1. δ-aluminum oxyhydroxide in Pmn2_1: vdW-DF2 ΔHf -2.46 eV/atom; vs measured: AlO(OH) (boehmite, Cmcm): formation enthalpy = -987.4 kJ/mol, or -2.558 eV/atom (298 K)
2. rock salt sodium chloride: GGA-PBEsol mean atomic volume 22.0 Å³ per atom; vs measured: volume = 22.43 Å³/atom (298 K, diffraction)
3. α-CoI2 in P-3m1: LAK ΔHf -0.30 eV/atom; vs measured: formation enthalpy = -89 kJ/mol (298 K)
4. Ba2V2Te2O11 in P2_1/m: SCAN unit-cell edge length a 7.497 Å, cell length b 7.657 Å, unit-cell edge length c 9.597 Å, ∠(a, c) 93.77 °
5. hcp yttrium: HSE06+D3 elastic modulus C33 80.5 GPa, elastic modulus C44 30.1 GPa, elastic modulus C66 32.2 GPa; vs measured: C33 = 76.9 GPa (hcp, single crystal, 300 K), C44 = 24.3 GPa (single crystal), C66 = 24.7 GPa (hcp, 300 K)
6. scheelite strontium tungstate, r2SCAN-optimized structure: r2SCAN with spin-orbit coupling computed Eg 4.92 eV
7. palladium in Fm-3m: revTPSS longitudinal velocity of sound 4.81 km s⁻¹, shear wave velocity 2.19 km s⁻¹, Debye characteristic temperature 295 K; vs measured: longitudinal speed of sound = 4540 m/s (fcc, 293 K), transverse speed of sound = 1900 m/s (fcc), Debye temperature = 274 K (fcc)
8. daubréelite (iron chromium sulfide): vdW-DF2 unit-cell edge length a 10.184 Å; vs measured: a = 9.966 Å (daubreeite, spinel type, 298 K, X-ray diffraction)
9. sillenite-type Bi12GeO20: DFT-LDA elastic modulus C33 141 GPa, elastic modulus C44 29.8 GPa, elastic modulus C66 29.8 GPa; vs measured: C44 = 24.9 GPa (cubic, single crystal, 298 K)
10. thallium tantalum sulfide TlTaS3 in Pnma: HSE06 hybrid DFT mean atomic volume 24.1 Å³ per atom; vs measured: volume = 22.97 Å³/atom (diffraction)
11. B2 LuIr in Pm-3m: r2SCANh ΔHf -1.06 eV/atom; vs measured: formation enthalpy = -171 kJ/mol (298 K, high temperature calorimetry)
12. K2PdSe10 in Pbam, on the r2SCAN+rVV10 structure: r2SCANh computed smallest direct band-gap energy Eg,dir 1.56 eV
13. chalcopyrite zinc germanium phosphide: r2SCAN+D4 mean atomic volume 19.7 Å³ per atom; vs measured: volume = 20.05 Å³/atom (diffraction)
14. ytterbium telluride in Fm-3m: LAK unit-cell edge length a 6.380 Å; vs measured: a = 6.353 Å (NaCl type)
15. Cs2ZnGe3S8 in P2_1/c: BEEF-vdW (remark: it relaxed far from the starting structure) ΔHf -0.77 eV/atom
16. gurimite (barium orthovanadate): vdW-DF-cx unit-cell edge length a 5.740 Å, unit-cell edge length c 21.262 Å; vs measured: a = 5.773, c = 21.339 Å (diffraction)
17. lithium nickel phosphate in Pnma: BEEF-vdW (remark: in its own antiferromagnetic order) magnetization M 0.00 μB per atom
18. tetragonal platinum(II) sulfide, r2SCAN-optimized structure: an optimally tuned hybrid with spin-orbit coupling computed smallest direct band-gap energy Eg,dir 1.48 eV; vs measured: optical gap = 0.8 eV (300 K, direct)
19. Cs2ZnGe3Se8 in P212121: SCAN ΔHf -0.73 eV/atom
20. alpha-TeO2 in P41212, on the r2SCAN structure: r2SCANh computed smallest direct band-gap energy Eg,dir 4.17 eV; vs measured: smallest direct gap = 3.79 eV (alpha-TeO2 (paratellurite), powder, diffuse reflectance spectroscopy)
21. Mg7Si4O14(OH)2 in C2: vdW-DF3-opt2 unit-cell edge length a 10.232 Å, cell length b 11.645 Å, unit-cell edge length c 5.690 Å, ∠(a, c) 126.48 °
22. alpha-Cd3P2 in P42/nmc: r2SCANh mean atomic volume 23.7 Å³ per atom; vs measured: Cd3P2 (Pn-3m): volume = 22.25 Å³/atom (diffraction)
23. europium in Im-3m: AM05 elastic modulus C33 20.2 GPa, elastic modulus C44 19.8 GPa, elastic modulus C66 19.8 GPa
24. CrB-type niobium monoboride: optB88-vdW longitudinal velocity of sound 8.32 km s⁻¹, shear wave velocity 5.07 km s⁻¹, Debye characteristic temperature 737 K; vs measured: Debye temperature = 566 K (calorimetric, traces of Nb3B2, low-temperature specific heat)
25. Ba2InSbSe5 in Cmc2_1: HSE06+D3 computed smallest direct band-gap energy Eg,dir 2.10 eV
26. strontium chromium oxide Sr3Cr2O8 in R-3m: r2SCAN0 computed smallest direct band-gap energy Eg,dir 3.43 eV
27. lanthanum copper manganese sulfide La4Cu6MnS10 in P-1: r2SCAN+D4 (remark: in its own antiferromagnetic order) magnetization M 0.00 μB per atom
28. rock-salt ZrN in Fm-3m: HSE06 hybrid DFT G_iso 164 GPa, Young's modulus of a randomly oriented polycrystal 411 GPa, isotropic transverse contraction ratio 0.251, elastic modulus C11 577 GPa, elastic modulus C12 124 GPa, elastic modulus C13 124 GPa; vs measured: shear modulus = 157 GPa (cubic rocksalt), Young's modulus = 510 GPa (fcc), Poisson's ratio = 0.25, C11 = 471 GPa (295 K, neutron scattering), C12 = 88 GPa (rock salt)
29. orthorhombic ZnSb in Pbca: RPBE elastic modulus C33 75.8 GPa, elastic modulus C44 18.4 GPa, elastic modulus C66 27.5 GPa
30. scheelite-type PbWO4 in I41/a, on the r2SCAN structure: G0W0 from PBE computed smallest direct band-gap energy Eg,dir 5.00 eV; vs measured: optical gap = 4.3 eV (exciton peak from polarized reflectivity)
31. pentaniobium trisilicide in I4/mcm: r2SCAN+rVV10 cohesion energy 6.79 eV/atom
32. C15 LuIr2: optB86b-vdW mean atomic volume 17.4 Å³ per atom; vs measured: volume = 17.18 Å³/atom (diffraction)